Simulation summary

Within PET-OMAD-S (machine-learned potential), As2Hg4Sr [R-3m, No. 166] is found to have a volume of 24.1 Å³/atom.
PbPt10Sn [Pmma, No. 51] (SL with (m, n) = (2, 2)) was studied in r²SCAN, where its volume equals 16.2 Å³/atom.
Within GGA-PBEsol, F4KLu [P4/mmm, No. 123] is found to have a density of 5.496 g/cm³, a mean distance to the nearest neighbour of 2.321 Å, a lattice constant a of 3.773 Å, a lattice constant c of 6.155 Å and a mean distance from Lu to its 8 nearest neighbours of 2.259 Å. Experiment gives F4KLu (phase not stated) a density of 5.2 g/cm³.
HfO2 (hafnium oxide) [Pmn2_1, No. 31] was studied in PET-OMat-S+D3(BJ) (machine-learned potential), where its volume equals 11.1 Å³/atom. In experiments on HfO2 (P21/c), the volume is 11.53 Å³/atom (diffraction).